First-principles data

DFT (PBEsol) predicts that CaCuBi in P63mc has a bulk modulus of 54 GPa.
optB88-vdW predicts that Br substituting for S (next to 1 Nb and 2 Ta) in TaNb2WS8 in Pmm2 (1 in 16) has a density of states within about 0.4 eV of the Fermi level of 0.451 states/eV per atom.
DFT (r2SCAN) gives Cs substituting for Ba (site 2 of 2) in Ba3W2O9 in R-3m (1 in 6) a net spin moment of the cell of 1 μB and a largest spin moment on one atom of 0.171 μB.
hybrid DFT (HSE06) gives a neutral La vacancy in lanthanum uranium oxide La6UO12 in R-3, #148 (38-site supercell, all Δμ = 0 relative to the elemental phases) (remark: doubtful: it includes the strain energy of another functional's geometry) a defect formation energy of 14.58 eV.
TM predicts that a neutral C vacancy (site 2 of 2) in titanium molybdenum carbide TiMoC in R3m, #160 (24-atom supercell) has a density of states within about 0.4 eV of the Fermi level of 0.739 states/eV per atom.
hybrid DFT (HSE06) predicts that the (110) surface of NbW2Mo4 in Fmmm (6.4 Å film) has a calculated band gap of 0.00 eV.
vdW-DF3-opt1 gives a 2D sheet of Sc2CF2 in P-3m1, #164 (thickness of 2 layers) an ionization energy of 5.11 eV.
MS-B86bl predicts that a Sc-on-Co substitution in L10 CoPt in P4/mmm, #123 (1-in-16 replacement) has a density of states within about 0.4 eV of the Fermi level of 0.758 states/eV per atom, a spin polarisation near the Fermi level of -48.15 %, a net spin moment of the cell of 34.02 μB and a largest spin moment on one atom of 2.087 μB.
DFT (PBEsol) predicts that an intermetallic La4Zn3Ga(11-20) slab in R-3m, #166 (7.8 Å thick layer) (remark: doubtful: the cell's symmetry or starting geometry may have kept it from a lower structure) has a surface energy of 0.90 J/m2.
DFT (PBEsol) gives a Fr5HF4(001) slab in I4/m, #87 (9.2 Å thick layer) an ionization energy of 3.20 eV.
vdW-DF-C09 predicts that La2IrAu3Al4 in C222 has a density of states within about 0.4 eV of the Fermi level of 0.586 states/eV per atom.
v2-sregTM predicts that an intermetallic Y2Pt4InGa(10-10) slab in P-3m1, #164 (7.7 Å thick layer) has a work function of 3.89 eV.
hybrid DFT (HSE06) gives a (100) slab of barium nickel phosphide BaNi3P2 in C2/m, #12 (19.8 Å thick layer) a density of states within about 0.2 eV of the Fermi level of 0.495 states/eV per atom.
PBEsol+DMFT predicts that the (11-20) surface of BaRhTeO6 in P312 (7.8 Å film) has a calculated band gap of 0.00 eV.
DFT (LDA) predicts that an intermetallic Ti2Al(10-10) slab in P-62m, #189 (13.0 Å thick layer) has a work function of 3.43 eV.
DFT (PBEsol) gives a Pb-on-Ga substitution (site 2 of 2) in monoclinic Ga2S3 in Cc, #9 (1-in-12 replacement) a calculated widest gap near the Fermi level of 1.049 eV and a calculated gap between filled and empty levels of 0.086 eV. In experiments on undoped Ga2S3 (monoclinic, Cc), the band gap is 3.05 eV (single crystal, 300 K, thermoreflectance).
DFT (LDA) gives an intermetallic Ta3Mo(100) slab in I4/mmm, #139 (11.5 Å thick layer) a work function of 4.57 eV.
hybrid DFT (HSE06) gives an intermetallic Sr2Cu(010) slab in C2/m, #12 (6.4 Å thick layer) a calculated band gap of 0.00 eV.
DFT (r2SCAN) gives a neutral In vacancy in La3InO3 in C2/m (28-atom cell) a largest shift of a host atom of 0.225 Å.
PET-OMat-S+D3(BJ) (machine-learned potential) predicts that an I-on-Se substitution in Cu2CdSiS2Se2 in Fmm2, #42 (1-in-8 replacement) has a substitution energy of 1.05 eV.
hybrid DFT (HSE06) predicts that a (010) slab of titanium iron arsenide Ti4Fe2As3 (thickness ≈ 11 Å, indexed as {10-10} in the underlying hexagonal cell, Zr substituted for the outermost Ti) has a net moment of 0.46 μB/atom.
LDA+U predicts that a (001) slab of dysprosium silver telluride DyAgTe2 in P-42_1m, #113 (4.7 Å thick layer) has a calculated band gap of 1.58 eV.
rVV10 predicts that the neutral Cu interstitial in PtS2O8 in C2/m, #12 (33-site supercell, all Δμ = 0 relative to the elemental phases) has a defect formation energy of -0.32 eV.
vdW-DF-cx gives a neutral W-on-Ta antisite (next to 12 Co, 3 Ta and 1 W) in Ta2NbWCo8 in P3m1 (36-atom cell, from the pure elements) (remark: doubtful: it includes the strain energy of another functional's geometry) a defect formation energy of 0.81 eV.
DFT (r2SCAN) predicts that intermetallic TaCo2Al5 in P2/m, #10 has a density of states within about 0.4 eV of the Fermi level of 0.534 states/eV per atom.
r2SCANh predicts that a S-on-O substitution in strontium ruthenium osmium oxide SrRuOsO6 in P312, #149 (16.7% S-doped) (remark: doubtful: a missing or small moment may come from starting with too little spin, or none) has a calculated gap between filled and empty levels of 0.182 eV and a largest spin moment on one atom of 0.004 μB.
DFT (PBEsol) gives Pb6S2TeSe3 in C2, #5 (remark: doubtful: the gap is so narrow that the bands may be inverted) a hole mass (harmonic mean over directions) of 0.096 m_e.
DFT (PBEsol) predicts that a Sc3SiSe(001) slab in P2_1/m, #11 (15.1 Å thick layer) has a work function of 3.22 eV.
OFR2 gives a neutral In interstitial in Ca5In in P4/mmm (24-atom cell) a density of states within about 0.4 eV of the Fermi level of 0.920 states/eV per atom.
DFT (r2SCAN) predicts that a neutral La vacancy in intermetallic MgLaRh4 in F-43m, #216 (24-atom supercell) has a mean outward shift of the defect site's first shell of neighbours of -0.216 Å and a largest shift of a host atom of 0.979 Å.
DFT (r2SCAN) gives a neutral Sc vacancy in ScCrO3 in Pnma (40-atom cell) (remark: not the ground state) a mean outward shift of the defect site's first shell of neighbours of 0.178 Å and a largest shift of a host atom of 0.236 Å.
PET-OMat-S (machine-learned potential) gives MnCoCuNi in Pmmm an energy of mixing from MnCo2Ni and MnCu2Ni in the P4/mmm structure of 28.47 meV/atom.